Computed values

1. WMoSe₂Te₂ [P3m1]: rev-vdW-DF2 volume 23 Å³/atom
2. hafnium diselenide [P4₂/nmc], under an applied pressure of 2 GPa: PET-OMat-S+D3(BJ) (machine-learned potential) volume 23 Å³/atom
3. Cd₂SeTe [R3m]: PBEsol density 5.801 g/cm³, mean distance to the nearest neighbour 2.674 Å, lattice constant a 4.437 Å, lattice constant c 21.73 Å, shortest distance from Cd to another atom 2.626 Å
4. Ga₂Al₂N₂AsP [P2], +0.5% (001) biaxial strain: r²SCAN lattice constant a 5.008 Å, lattice constant b 5.011 Å, lattice constant c 4.995 Å, density 4.336 g/cm³, mean distance to the nearest neighbour 2.086 Å, shortest distance from P to its first shell of neighbours 2.301 Å
5. yttria [P2₁/m]: r²SCAN shortest distance from Y to another atom 2.189 Å
6. Ag₃Hg₃Sn₂ [Pmm2]: PBE (remark: doubtful: it includes the strain energy of another functional's geometry) formation energy 0.1 eV/atom
7. In₃GaTe₃Se [Immm], +1.6% [100] uniaxial strain: PET-OMAD-S (machine-learned potential) volume 27 Å³/atom
8. MgCdPbGeO6 [R3]: HSE06@PBE calculated band gap 1.9 eV
9. In₃P₂As [P3m1]: PBEsol+D3(BJ) formation energy -0.1 eV/atom
10. CuInSiO₄ [I2₁2₁2₁]: MACE-MPA-0 (machine-learned potential) (remark: doubtful: it relaxed to a cell whose proportions differ from the given one's by over 8%) volume 13 Å³/atom
11. SnP [P-3m1]: PET-MAD-S 1.6 (machine-learned potential) bulk modulus 40 GPa
12. TaTi₂Al₆ [C222]: revTPSS density of states within about 0.2 eV of the Fermi level 1.075 states/eV per atom
13. Ni₆MnSe₈ [Fm-3m]: PBE density of states within about 0.4 eV of the Fermi level 0.756 states/eV per atom, spin polarisation near the Fermi level -1.24 %
14. Mg₂Zn₂S₃Se [P3m1]: BLYP+D3 hole mass (harmonic mean over directions) 0.626 m_e
15. Y₃O₄Cl [P4/mmm]: MACE-MPA-0 (machine-learned potential) formation energy -3.4 eV/atom
16. In₂AlNSb₂ [I-4m2]: PET-OMAD-S (machine-learned potential) volume 25 Å³/atom
17. Fe3In2 [R-3m]: vdW-DF-C09 (remark: doubtful: it includes the strain energy of another functional's geometry) formation energy 0.2 eV/atom
18. Cs₂FI [R-3m], under an applied pressure of 6 GPa: PBE (remark: without LO-TO splitting) highest zone-center phonon 188 cm-1
19. FeMg₂TaO₆ [Fm-3m]: PBEsol formation energy -2.0 eV/atom
20. GaS, sheet, on the lattice of GaSe: PBE ionization potential 6.0 eV
21. W₃MoSe₈ [Imm2], -3% [001] uniaxial strain: rVV10 lattice constant a 3.377 Å, lattice constant b 26.48 Å, lattice constant c 5.634 Å, density 8.432 g/cm³, mean distance to the nearest neighbour 2.549 Å, shortest distance from W to its first shell of neighbours 2.545 Å
22. Rb₂TaNbO₆ [Pmm2], under an applied pressure of 10 GPa: HSE06@PBE calculated smallest direct gap 3.826 eV
23. breithauptite (NiSb) [P63/mmc], +1% uniaxial strain along [0001]: LDA volume 16 Å³/atom [observed: unstrained NiSb (P63/mmc): volume = 17.28 Å³/atom (diffraction)]
24. CdZnTe2 [Pmm2], +1.5% biaxial strain in the (001) plane, other dimensions held: PBE0@PBE calculated smallest direct gap 2.085 eV
25. Ti₂GaAl [P4/mmm], +0.75% (001) biaxial strain: LDA volume 15 Å³/atom
26. Pt₈PI [P-4]: LDA density of states within about 0.2 eV of the Fermi level 0.452 states/eV per atom
27. W2SeTe3, sheet, +0.75% uniaxial strain in its plane, at right angles to a shortest lattice vector: PBE energy relative to the unstrained cell 0.492 meV/atom, uniaxial stress, positive in tension 0.680 N/m
28. Mg₂Cu₃O₅ [R3m]: PBEsol calculated band gap 0.0 eV
29. ZnMnO₂ [C2/m]: PBE largest spin moment on one atom 4.397 μB
30. Ge₂SiN₄ [I-42d], -1.2% (001) biaxial strain: PET-OMat-S (machine-learned potential) volume 11 Å³/atom
31. BaTi₃O₆ [P4/mmm]: MACE-MPA-0 (machine-learned potential) elastic constant C11 257.5 GPa, elastic constant C12 167.2 GPa, elastic constant C13 103.6 GPa, elastic constant C33 283.2 GPa, elastic constant C44 -10.42 GPa
32. BaPtCd [P-6m2]: PBEsol density of states within about 0.2 eV of the Fermi level 0.363 states/eV per atom, mean Fermi velocity 5.655 10⁵ m/s, shear modulus (Hill average) 9.04 GPa, Young's modulus (Hill average) 25.62 GPa, elastic constant C11 88.40 GPa, elastic constant C12 84.65 GPa